Calculated properties

1. FeCaSrO3Cl (space group P4/nmm): DFT (r2SCAN) maximum on-site magnetic moment 3.59 μ_B, saturation magnetization 0.00 T, E(lowest non-FM order) − E(FM) -259.4 meV per magnetic atom
2. Ga4Co5Fe (space group P4/mmm): DFT (r2SCAN) maximum on-site magnetic moment 3.09 μ_B, saturation magnetization 0.51 T, absolute spin polarisation at the Fermi level 5 %, E(lowest non-FM order) − E(FM) 118 meV per magnetic atom
3. BiTi3Te (space group P4/nmm): DFT (r2SCAN) maximum on-site magnetic moment 1.04 μ_B, saturation magnetization 0.00 T, absolute spin polarisation at the Fermi level 0.00 %, E(lowest non-FM order) − E(FM) -18 meV per magnetic atom
4. Mo4InO6 (space group P4/mbm): r2SCAN+U maximum on-site magnetic moment 1.33 μ_B, saturation magnetization 0.00 T, absolute spin polarisation at the Fermi level 0.00 %
5. Bi3GdCa4 (space group P-31m): DFT (r2SCAN) maximum on-site magnetic moment 7.49 μ_B, saturation magnetization 0.01 T, absolute spin polarisation at the Fermi level 0.00 %, E(lowest non-FM order) − E(FM) -8 meV per magnetic atom
6. MgSc2N (space group Cmcm): DFT (r2SCAN) (remark: the magnetic order is undecided) maximum on-site magnetic moment 0.10 μ_B, saturation magnetization 0.08 T, absolute spin polarisation at the Fermi level 17 %, E(lowest non-FM order) − E(FM) 2 meV per magnetic atom
7. Ca2LaRuO6 (space group Pc): DFT (r2SCAN) maximum on-site magnetic moment 1.60 μ_B, saturation magnetization 0.00 T, E(lowest non-FM order) − E(FM) -15 meV per magnetic atom
8. FeNi2SbO6 (space group R3): r2SCAN+U maximum on-site magnetic moment 3.97 μ_B, saturation magnetization 0.00 T, E(lowest non-FM order) − E(FM) -29 meV per magnetic atom
9. Ni13Co3 (space group Im-3m): r2SCAN+rVV10 maximum on-site magnetic moment 2.02 μ_B, saturation magnetization 1.05 T, absolute spin polarisation at the Fermi level 77 %, E(lowest non-FM order) − E(FM) 30 meV per magnetic atom
10. VScO3 (space group Ibca): r2SCAN+U (remark: the magnetic order is undecided) maximum on-site magnetic moment 1.56 μ_B, saturation magnetization 0.42 T, E(lowest non-FM order) − E(FM) 0.0 meV per magnetic atom
11. Co9Ge4B2 (space group I-42m): DFT (r2SCAN) maximum on-site magnetic moment 0.94 μ_B, saturation magnetization 0.50 T, absolute spin polarisation at the Fermi level 14 %, E(lowest non-FM order) − E(FM) 20 meV per magnetic atom
12. Co2LaGe2 (space group I4/mmm): DFT (r2SCAN) maximum on-site magnetic moment 1.16 μ_B, saturation magnetization 0.00 T, absolute spin polarisation at the Fermi level 0.00 %, E(lowest non-FM order) − E(FM) -26 meV per magnetic atom
13. MoLuO4 (space group P2/c): DFT (r2SCAN) maximum on-site magnetic moment 0.45 μ_B, saturation magnetization 0.00 T, E(lowest non-FM order) − E(FM) -9.7 meV per magnetic atom
14. RbCuMnS2 (space group Cmme): DFT (r2SCAN) maximum on-site magnetic moment 3.90 μ_B, saturation magnetization 0.00 T, E(lowest non-FM order) − E(FM) -303 meV per magnetic atom
15. Co(SO4)F (space group P-1): r2SCAN+rVV10 maximum on-site magnetic moment 2.97 μ_B, saturation magnetization 0.00 T, E(lowest non-FM order) − E(FM) -80 meV per magnetic atom
16. Y6CoNi (space group Pmc21): DFT (r2SCAN) maximum on-site magnetic moment 0.43 μ_B, saturation magnetization 0.06 T, absolute spin polarisation at the Fermi level 36 %, E(lowest non-FM order) − E(FM) 10 meV per magnetic atom
17. trichromium dicarbide (Cr3C2) (space group Pnma): DFT (r2SCAN) maximum on-site magnetic moment 1.64 μ_B, saturation magnetization 0.00 T, absolute spin polarisation at the Fermi level 0.00 %, E(lowest non-FM order) − E(FM) -50 meV per magnetic atom
18. A15 Cr3Ge: DFT (r2SCAN) maximum on-site magnetic moment 2.05 μ_B, saturation magnetization 0.00 T, absolute spin polarisation at the Fermi level 0.00 %, E(lowest non-FM order) − E(FM) -73 meV per magnetic atom
19. CrGaF6 (space group R-3): r2SCAN+U maximum on-site magnetic moment 2.42 μ_B, saturation magnetization 0.38 T, E(lowest non-FM order) − E(FM) 1 meV per magnetic atom
20. NiCu4S4 (space group I-42m): DFT (r2SCAN) maximum on-site magnetic moment 0.83 μ_B, saturation magnetization 0.00 T, absolute spin polarisation at the Fermi level 0.00 %, E(lowest non-FM order) − E(FM) -19 meV per magnetic atom
21. FeLa2O6 (space group P-1): DFT (r2SCAN) maximum on-site magnetic moment 1.27 μ_B, saturation magnetization 0.00 T, E(lowest non-FM order) − E(FM) -9 meV per magnetic atom
22. TcYSi (space group P4/nmm): DFT (r2SCAN) maximum on-site magnetic moment 0.51 μ_B, saturation magnetization 0.04 T, absolute spin polarisation at the Fermi level 37 %, E(lowest non-FM order) − E(FM) 13 meV per magnetic atom
23. In3ZnTi4 (space group P4/mmm): DFT (r2SCAN) maximum on-site magnetic moment 0.81 μ_B, saturation magnetization 0.00 T, absolute spin polarisation at the Fermi level 0.00 %, E(lowest non-FM order) − E(FM) -7 meV per magnetic atom
24. spinel manganese orthotitanate (space group Fd-3m): r2SCAN+U maximum on-site magnetic moment 4.22 μ_B, saturation magnetization 0.00 T, E(lowest non-FM order) − E(FM) -33 meV per magnetic atom; vs lab value: saturation moment per atom 0.071 μB (β); Mn2TiO4 (α, P4122): ordered moment 4.8 μB (for Mn, Mn II and Mn III sites, neutron diffraction)
25. Fe2Ba3O5 (space group Immm): r2SCAN+U maximum on-site magnetic moment 3.38 μ_B, saturation magnetization 0.00 T, E(lowest non-FM order) − E(FM) -90 meV per magnetic atom
26. MnBa2S3 (space group Pnma): r2SCAN+rVV10 maximum on-site magnetic moment 4.09 μ_B, saturation magnetization 0.00 T, E(lowest non-FM order) − E(FM) -50 meV per magnetic atom; vs lab value: ordered moment 3.38 μB (orthorhombic Pnma, single crystal, for Mn, 4 K, single-crystal neutron diffraction)
27. Ti2LaO5 (space group Pmmn): DFT (r2SCAN) maximum on-site magnetic moment 0.26 μ_B, saturation magnetization 0.00 T, E(lowest non-FM order) − E(FM) -18 meV per magnetic atom
28. Ca5MnO6 (space group C2/m): DFT (r2SCAN) maximum on-site magnetic moment 4.31 μ_B, saturation magnetization 0.00 T, E(lowest non-FM order) − E(FM) -1 meV per magnetic atom
29. V2MnAg2O7 (space group P-42_1m): r2SCAN+U maximum on-site magnetic moment 4.00 μ_B, saturation magnetization 0.00 T, E(lowest non-FM order) − E(FM) -1 meV per magnetic atom
30. Sr4NiZn3 (space group Pm): DFT (r2SCAN) (remark: the magnetic order is undecided) maximum on-site magnetic moment 0.06 μ_B, saturation magnetization 0.00 T, absolute spin polarisation at the Fermi level 4 %
31. manganese(II) orthovanadate (Mn3V2O8) (space group Cmce): r2SCAN+U (remark: the magnetic order is undecided) maximum on-site magnetic moment 4.16 μ_B, saturation magnetization 0.38 T, E(lowest non-FM order) − E(FM) -18 meV per magnetic atom; vs lab value: ordered moment 3.9 μB (for Mn, 3.04 K, neutron powder diffraction)
32. dichromium carbide (Cr2C) (space group Pnnm): DFT (r2SCAN) maximum on-site magnetic moment 1.89 μ_B, saturation magnetization 0.00 T, absolute spin polarisation at the Fermi level 0.00 %, E(lowest non-FM order) − E(FM) -76 meV per magnetic atom